{"compound": "rhombohedral Cl2 F2 La2 Se1", "space_group": "R-3m", "system": "Vac_La×, 28 atoms per supercell", "method": "HSE06+D3(BJ)", "remark": "doubtful: the cell, or its vacuum, may be too small for this result", "theoretical width of the largest electronic gap close to E_F [eV]": 1.760, "theoretical occupied-unoccupied gap [eV]": 1.100, "total spin moment per cell [μB]": 1, "maximum site-projected spin moment [μB]": 0.723}
{"compound": "tetragonal Pt3 Ru4", "space_group": "I4/mmm", "method": "PET-MAD-S 1.6 (machine-learned potential)", "ΔH_f [eV atom⁻¹]": -0.01}
{"compound": "orthorhombic Ag3 P1 S4", "space_group": "Pmn2_1", "system": "Cr_Ag (site 1 of 2), substitution level 1/12", "lab value": "undoped Ag3 P1 S4 (Pmn21): band gap 2.43 eV (powder, diffuse reflectance)", "method": "r2SCAN", "theoretical width of the largest electronic gap close to E_F [eV]": 0.745, "theoretical occupied-unoccupied gap [eV]": 0.745}
{"compound": "hexagonal La1 Ru1(11-20)", "space_group": "P6_3/mmc", "system": "d_slab = 4.9 Å", "method": "PBEsol", "vacuum work function [eV]": 2.27}
{"compound": "orthorhombic S1 Se5 Zn6", "space_group": "Pmm2", "system": "As_Se (site 2 of 3), substitution level 1/10", "method": "r²SCAN+SOC", "remark": "doubtful: it includes the strain energy of another functional's geometry", "ΔE_sub [eV]": 2.16}
{"compound": "orthorhombic Mo4 Nb2 W1", "space_group": "Fmm2", "system": "Ta_Nb (next to 2 Mo, 4 Nb and 2 W), Ta doping level: 25%", "method": "PBEsol", "DOS within ~0.4 eV of E_F [states/eV per atom]": 0.588}
{"compound": "orthorhombic CrB(100)", "system": "d_slab = 4.3 Å", "method": "r2SCAN", "specific surface energy [J m-2]": 4.40}
{"compound": "orthorhombic Nb3 Pd1(010)", "space_group": "Cmmm", "system": "d_slab = 6.6 Å", "method": "r²SCAN+SOC", "specific surface energy [J m-2]": 2.29}